Simulation summary

Ni₃Cu₄ in I4/mmm (pressure: 16 GPa) was studied in DFT-PBEsol, where its density of states within about 0.2 eV of the Fermi level equals 0.843 states/eV per atom, its spin polarisation near the Fermi level equals -37.90 % and its largest spin moment on one atom equals 0.354 μB. LiAgMnF₄ in P4₁22 was studied in PBE+U, where its volume equals 13.7 Å³/atom. VO2 in I41/amd was studied in vdW-DF-C09, where its density of states within about 0.2 eV of the Fermi level equals 0.619 states/eV per atom, its spin polarisation near the Fermi level equals 95.23 % and its largest spin moment on one atom equals 1.032 μB. Ba₃HfZr₂O₉ in P4/mmm was studied in SevenNet-0 (machine-learned potential), where its volume equals 15.2 Å³/atom. Within DFT-PBE, Al2SnWO8 in Cm (+3.38% shear strain between [100] and [010]) is found to have a mean distance to the nearest neighbour of 1.852 Å, a shortest distance from O to its first shell of neighbours of 1.721 Å and a longest distance from O to its first shell of neighbours of 2.148 Å. Hg2Zn3S4Se in R3m was studied in DFT-PBEsol, where its electron effective mass equals 0.06 m_e. Within DFT-PBEsol, Y₄N₃F₃ in C2 is found to have a formation energy of -2.54 eV/atom. Within PET-OMat-S (machine-learned potential), β-silicon nitride is found to have a bulk modulus of 231 GPa. In experiments on Si3N4 (P63/m), the bulk modulus is 270 GPa (equation of state). Within rVV10, WTaTe₄ in P-3m1 is found to have a bulk modulus of 39 GPa. Within DFT-PBE, RhO2 in P42/mnm is found to have a density of states within about 0.2 eV of the Fermi level of 0.654 states/eV per atom. Within DFT-PBE, InTaC2 in P63mc (remark: without LO-TO splitting) is found to have a highest zone-center phonon of 849 cm-1. SnGeO₂S₂ in Cmmm was studied in DFT-PBE, where its formation energy equals -0.71 eV/atom. PbSiC₂ in P3m1 ((10-10) biaxial strain, ε = -0.5%) was studied in HSE06@PBE, where its computed band gap equals 1.44 eV. Within DFT-PBEsol, Pb₃ZnSnS₅ in I4mm (remark: doubtful: the gap is so narrow that the bands may be inverted) is found to have an electron effective mass of 0.29 m_e. Within PET-OMat-S (machine-learned potential), MnFe₂Ni₉ in Cmmm ((100) biaxial strain, ε = +3%) is found to have a volume of 11.6 Å³/atom. Within PBE+D3(BJ), TaAsCl in P-3m1 is found to have a volume of 18.8 Å³/atom.